ThHfO4 [P-4m2] was studied in hybrid DFT (HSE06), where its calculated lowest direct bandgap equals 4.97 eV, its ρ equals 10.39 g/cc and its energy relative to the most stable decomposition products equals 153 meV per atom. Cu2MnO4 [Fd-3m] was studied in DFT (r2SCAN), where its largest atomic magnetic moment equals 3.13 Bohr magnetons, its magnetic polarization J equals 0.17 T, its absolute DOS spin polarization at EF equals 100 % and its energy of the lowest non-ferromagnetic order relative to the ferromagnetic state equals 224 meV per magnetic atom. TlSbP2Se6 [P21] was studied in r2SCAN+rVV10, where its calculated band gap Eg equals 1.68 eV. In experiments on it, the band gap is 1.68 eV (powder, diffuse reflectance). BaRh2B2C [I4/mmm] was studied in DFT-PBE, where its volume per atom equals 13.9 Å^3/atom. Within DFT (r2SCAN), NaLi2Cl3 [Cmc21] is found to have a volume per atom of 22.8 Å^3/atom. cubic antiperovskite Ba3BiN was studied in DFT-PBE, where its total magnetic moment per atom equals 0.00 μ_B/atom. tetragonal HfH2 was studied in DFT (r2SCAN), where its bulk elastic modulus equals 154 GPa. NaOH [Amm2] was studied in hybrid DFT (HSE06), where its calculated lowest direct bandgap equals 5.27 eV. K2S2O7 [P1] was studied in hybrid DFT (HSE06), where its ΔHf equals -1.72 eV per atom. In the lab, K2S2O7 (C2/c) shows a formation enthalpy of -475.4 kcal/mol. Cr4O11 [C2/m] was studied in r2SCAN+U, where its ρ equals 2.81 g/cc and its energy relative to the most stable decomposition products equals 74 meV per atom. Within r2SCAN+rVV10, Rb2S3 [Cmc21] is found to have a ρ of 3.01 g/cc, an energy relative to the most stable decomposition products of -43 meV per atom and a cohesive energy of 3.15 eV per atom. In the lab, Rb2S3 (Cmc21) shows a density of 2.68 g/cm³. Co2O3 [C2/m] was studied in r2SCAN+U, where its ρ equals 5.66 g/cc and its energy relative to the most stable decomposition products equals 115 meV per atom. In the lab, Co2O3 (phase not stated) shows a density of 5.18 g/cm³ (given as specific gravity). Ruddlesden–Popper K2La2Ti3O10 was studied in r2SCAN+rVV10, where its bulk elastic modulus equals 124 GPa. Mg3IrO6 [R3] was studied in DFT (r2SCAN), where its calculated lowest direct bandgap equals 0.85 eV. Within r2SCAN+U+rVV10, Fe3Mo2Cl12 [P1] is found to have a ρ of 3.47 g/cc and an energy relative to the most stable decomposition products of 51 meV per atom. Within r2SCAN+U, MnFeO3 [P-1] is found to have a calculated band gap Eg of 0.80 eV.